According to DFT-HSE06, Yb2Te5O13 (P-1, #2) has a calculated smallest direct gap of 3.80 eV. According to DFT-HSE06, calcium thioaluminate (Fddd, #70) has a calculated smallest direct gap of 4.73 eV, a density of 2.41 g/cm3 and an energy relative to competing phases of -45 meV per atom. Measurements on it find an optical gap of 4.83 eV (at 13 K, by optical absorption, on a single crystal).